DFT results

* HfN6Nb5 (space group P-6m2, No. 187): r2SCAN meta-GGA volumetric mass density 9.316 g/cm³, average nearest-neighbor distance ⟨dNN⟩ 2.212 Å, a-axis length 2.993 Å, lattice constant c 16.71 Å, average distance from the Hf site to its 6 nearest neighbors 2.247 Å
* InOSn3 (space group Pm-3m, No. 221), -2% isotropic strain within the (001) plane: DFT-LDA (remark: doubtful) strain energy Es 7.859 meV per atom
* SeSi2 (space group Cmcm, No. 63), external pressure of 2 GPa: r2SCAN+rVV10 volume per atom 22 Å³ per atom
* F6FeNb (space group Fm-3m, No. 225), +1% biaxial strain parallel to (001), zero out-of-plane strain: DFT-LDA total magnetic moment per atom 0.4 μ_B/atom
* Ba2Li (space group I4/mcm): HSE06 hybrid DFT c33 12.64 GPa, c44 4.23 GPa, Hill-averaged Poisson ratio 0.271, polycrystalline longitudinal elastic wave velocity vl 2.248 km s⁻¹, aggregate shear-wave velocity VS 1.261 km s⁻¹, Debye temperature from elastic wave velocities 110.8 K
* NaO3 (space group P21, No. 4), +1% axial strain along [001] at fixed cross-section: r2SCAN+rVV10 average DOS within approximately ±0.2 eV of the Fermi level 1.127 states/eV per atom, strain energy Es 0.229 meV per atom, σ (uniaxial, tension positive) 0.436 GPa
* HfS6SnZr (space group R3, No. 146), external pressure of 2 GPa: HSE06+D3(BJ) lowest Γ-point phonon frequency excluding acoustic modes (imaginary reported as negative) 55.26 cm-1
* orthorhombic Mo2O8Zr, +0.8% isotropic strain within the (001) plane: r2SCAN+D3(BJ)-ATM calculated lowest direct bandgap 3.793 eV
* AuPdTi (space group I4mm, No. 107): HSEsol calculated band gap 0.0 eV
* Ag2CuMo2 (space group I4mm, No. 107), +2.4% [001] uniaxial strain: MACE-MPA-0 (machine-learned potential) lowest Γ-point phonon frequency excluding acoustic modes (imaginary reported as negative) 66.67 cm-1
* Ag2AuNi (space group R3m, No. 160): HSEsol average DOS within approximately ±0.2 eV of the Fermi level 0.269 states/eV per atom, spin polarization around the Fermi energy -12.73 %, maximum local spin moment 1.141 μ_B
* AlCoGe (space group P4/nmm, No. 129): DFT (PBEsol) average DOS within approximately ±0.2 eV of the Fermi level 0.470 states/eV per atom, spin polarization around the Fermi energy 25.07 %, arithmetic mean of the Voigt and Reuss shear moduli 71.47 GPa, VRH Young's modulus 182.2 GPa, c11 220.3 GPa, c12 65.21 GPa
* Na2S (space group P42/mnm, No. 136): HSE06 hybrid DFT E_form -1.1 eV per atom; vs lab value: Na2S (Fm-3m): formation enthalpy = -88.2 kcal/mol, or -1.27 eV/atom
* AgCuScAlS4 (space group I-4): SOGGA11 (remark: doubtful: it includes the strain energy of another functional's geometry) E_form -0.9 eV per atom
* ScAl5N6 (space group P3m1): PET-MAD-S 1.6 (machine-learned potential) lowest Γ-point phonon frequency excluding acoustic modes (imaginary reported as negative) 84.38 cm-1, average lattice thermal conductivity at 300 K 97.12 W/mK, lattice thermal conductivity κ⊥ (normal to c) at 300 K 125.7 W/mK, c-axis lattice thermal conductivity at 300 K 39.92 W/mK, direction-averaged lattice contribution to the thermal conductivity at 300 K with every element isotopically pure 97.20 W/mK
* CdN2Ti (space group R-3m, No. 166): N12-SX calculated lowest direct bandgap 2.220 eV
* wurtzite BP, +1.6% [0001] uniaxial strain: r2SCAN meta-GGA lowest Γ-point phonon frequency excluding acoustic modes (imaginary reported as negative) 228.1 cm-1, average lattice thermal conductivity at 300 K 369.0 W/mK, lattice thermal conductivity κ⊥ (normal to c) at 300 K 400.2 W/mK, c-axis lattice thermal conductivity at 300 K 306.7 W/mK, direction-averaged lattice contribution to the thermal conductivity at 300 K with every element isotopically pure 403.1 W/mK; vs lab value: unstrained BP (F-43m): thermal conductivity = 350 W/(m K) (300 K), thermal conductivity = 490 W/(m K); unstrained BP (zincblende, F-43m): thermal conductivity = 4.6 W/(cm K)
* Hf2MgN (space group Cmcm, No. 63), at the lattice parameters of Hf2ZnN: r2SCAN meta-GGA average DOS within approximately ±0.2 eV of the Fermi level 0.353 states/eV per atom
* In3GaSb4 (space group P-43m): LC-ωPBE calculated lowest direct bandgap 4.321 eV
* HfLiNi (space group I4mm): DFT (PBEsol) orientation-averaged ρλ product 15.58 10⁻¹⁶ Ω m², basal-plane resistivity scaling figure of merit (ρ0λ) 14.57 10⁻¹⁶ Ω m², ρλ product along [001] 18.09 10⁻¹⁶ Ω m², Hill-averaged Poisson ratio 0.302, polycrystalline longitudinal elastic wave velocity vl 3.816 km s⁻¹, aggregate shear-wave velocity VS 2.033 km s⁻¹
* Fe2RhV (space group I4/mmm, No. 139): r2SCAN meta-GGA (remark: doubtful) average DOS within approximately ±0.2 eV of the Fermi level 0.869 states/eV per atom, average electron speed at the Fermi level 2.966 10⁵ m/s, spin polarization around the Fermi energy -70.52 %, c11 175.7 GPa, c12 205.1 GPa, c13 165.2 GPa
* Ga2Ru (space group I4/mmm, No. 139): GAM (remark: without LO-TO splitting) highest phonon wavenumber at q = 0 (without LO–TO splitting) 268 cm-1
* HfNb4Ta4V (space group P-1, No. 2): HISS volume per atom 18 Å³ per atom
* ordered Si0.5Ge0.125Sn0.375 (space group Pmm2, No. 25), -0.8% isotropic strain within the (010) plane: GFN1-xTB (tight binding) volume per atom 25 Å³ per atom